At the revPBE level, a two-dimensional (2D) nanosheet of MnNiCl4 shows a net spin moment of 1.17 μB/atom. According to PBEsol+D3(BJ), a two-dimensional (2D) nanosheet of Sb2OS2 has an ionization potential of 5.40 eV. According to DFT-LDA, a two-dimensional (2D) nanosheet of Hf2ZrS5Te (remark: doubtful: the gap is so narrow that the bands may be crossed or inverted) has a calculated energy band gap of 0.08 eV. According to r2SCAN meta-GGA, a neutral native oxygen interstitial in MgSiP2O8 (Amm2, no. 38) (24-atom supercell) has a largest host-atom relaxation distance of 0.225 Å. According to DFT-LDA, the Fe2PtPd (110) surface (Pmmm, no. 47) (t_film = 8.7 Å) has a net spin moment of 1.67 μB/atom. At the PET-MAD-S 1.6 (machine-learned potential) level, a neutral germanium antisite on the tin site (next to 3 C and 1 Ge) in Sn2Si3C4Ge (Cm, no. 8) (30-atom host supercell, chemical potentials taken from the elemental phases) shows a formation energy of -0.32 eV. According to DFT (PBE), TaW (Pm-3m) has a density of electronic states g(E) within roughly 0.4 eV on either side of the Fermi level of 0.720 states/eV per atom, a Hill-averaged shear modulus GH of 74.74 GPa, a polycrystalline Young's modulus (Hill) of 203.7 GPa, a mixing energy relative to Ta and W in the Im-3m structure of -93.20 meV atom⁻¹, a Hill-averaged Poisson ratio of 0.363 and a polycrystalline longitudinal sound velocity of 4.419 km s⁻¹. According to revPBE, Ta2BP (R-3m, no. 166) has a density of electronic states g(E) within roughly 0.2 eV on either side of the Fermi level of 0.371 states/eV per atom and an average Fermi velocity of 4.549 10⁵ m/s. According to optB88-vdW, Al2NP (R-3m, no. 166) has a density of electronic states g(E) within roughly 0.4 eV on either side of the Fermi level of 0.184 states/eV per atom. At the r2SCAN+D3(BJ) level, a two-dimensional (2D) nanosheet of CdI2-type MgI2 (N = 3 layers) shows an ionization potential of 6.70 eV. According to DFT (PBEsol), the alpha-Co (10-10) surface (P63/mmc, no. 194) (t_film = 10.6 Å) has a density of electronic states g(E) within roughly 0.2 eV on either side of the Fermi level of 0.878 states/eV per atom, a degree of spin polarisation around EF of -66.58 % and a largest on-site spin moment of 1.815 μB. At the DFT-LDA level, the MgZn3O4 (11-20) surface (P3m1, no. 156) (t_film = 8.0 Å) shows a ⟨dNN⟩ of 1.901 Å, a film thickness (nucleus to nucleus) of 6.452 Å and a min. internuclear distance of 1.839 Å. At the rev-vdW-DF2 level, Sc3Ga2AlN6 (Cm) shows a calculated widest band gap in the vicinity of the Fermi level of 2.160 eV and a calculated HOMO-LUMO gap of 2.160 eV. According to PET-OMat-S (machine-learned potential), AgAl (R-3m, no. 166) has a formation energy per atom of -0.05 eV per atom. At the HSE06@PBE level, the BiSeCl (001) surface (Pnma, no. 62) (t_film = 15.0 Å) shows a calculated direct band gap of 2.442 eV. According to SCAN, a two-dimensional (2D) nanosheet of In2SeS (Pm, no. 6) (layer count 1) (remark: doubtful: it includes the strain energy of another functional's geometry) has a formation energy per atom of -0.65 eV per atom. According to DFT-LDA, B substituting for Si (site 2 of 2) in HfZrSi2O8 (I-4m2) (25% B) has a calculated widest band gap in the vicinity of the Fermi level of 4.007 eV and a calculated HOMO-LUMO gap of 0.000 eV. According to DFT (PBEsol), scandium substituting for vanadium (site 2 of 2) in V3CrO8 (Cmmm, no. 65) (1 in every 6 substituted) has a density of electronic states g(E) within roughly 0.4 eV on either side of the Fermi level of 0.341 states/eV per atom, a degree of spin polarisation around EF of 64.01 %, a M_tot per cell of 7.989 μB and a largest on-site spin moment of 1.865 μB. According to RPBE, CuPt (P4/mmm, no. 123) has a calculated energy band gap of 0.00 eV. According to HSE06@PBE, CaPbB4C4 (I422, no. 97) has a calculated direct band gap of 1.679 eV. According to DFT (PBEsol), GaScIn2O6 (R3) has a shear sound speed (polycrystalline) of 3.369 km s⁻¹ and a θD^el of 495.3 K. At the HSE06@PBE level, Bi4Sb4Se5STe6 (Pm) shows a calculated energy band gap of 0.36 eV. According to PBE+D3, the InAlAsSb (11-20) surface (R3m, no. 160) (t_film = 4.3 Å) has an electron affinity of 3.46 eV. At the rigid-ion Morse (force field) level, ZnSiO3 (R32, no. 155) shows a cell volume per atom of 9.0 Å³/atom. Experimentally, ZnSiO3 (C2/c) has a volume of 11.05 Å³/atom (diffraction).